{"compound": "KAl2O2(PO4)", "space_group": "C2/c", "method": "r2SCAN", "formation energy [eV/atom]": -2.87}
{"compound": "NiAuS₂", "space_group": "R-3m", "method": "r2SCAN", "field gradient Vzz (Ni) [×10²¹ V/m²]": 2.23, "field gradient's asymmetry (Ni)": 0.00, "quadrupole coupling size (Ni) [MHz]": 8.74, "highest NQR line (Ni) [MHz]": 4.37, "field gradient Vzz (S) [×10²¹ V/m²]": 1.59, "field gradient's asymmetry (S)": 0.00}
{"compound": "CaCuV₂O₇", "space_group": "P2/c", "method": "r2SCAN", "elastic constant (C44) [GPa]": 57.9, "elastic constant (C55) [GPa]": 16.5, "elastic constant (C66) [GPa]": 14.4, "elastic constant (C15) [GPa]": 0.8, "elastic constant (C25) [GPa]": 2.5, "elastic constant (C35) [GPa]": 7.4}
{"compound": "C5H9Cl2N3", "space_group": "P21/c", "method": "r²SCAN+rVV10", "volume [Å³/atom]": 10.1, "experiment": "volume = 10.50 Å³/atom (296 K, diffraction)"}
{"compound": "WMoTeSe₃", "space_group": "P3m1", "method": "r²SCAN shifted to the HSE06 gap with spin–orbit coupling", "refractive index at long wavelengths": 3.69, "electronic permittivity": 13.6, "refractive index at 589 nm": 4.31, "birefringence at long wavelengths": 0.781, "birefringence at 589 nm": 1.139, "onset of direct absorption at 1 per μm [eV]": 1.27}
{"compound": "Sc₂CuSi₂", "space_group": "C2/m", "method": "r2SCAN", "mean Bader basin volume (Sc) [Å³]": 11.6, "mean Bader basin volume (Cu) [Å³]": 15.6, "mean Bader basin volume (Si) [Å³]": 22.0}
{"compound": "Mn2RuTe6", "space_group": "P-31m", "method": "HSE06", "calculated band gap [eV]": 0.00}
{"compound": "Ba₃Pd₂Sn₇", "space_group": "Cmmm", "system": "119Sn Mössbauer spectroscopy", "method": "r2SCAN", "mean isomer shift against CaSnO3 or SnO2 [mm/s]": 2.29}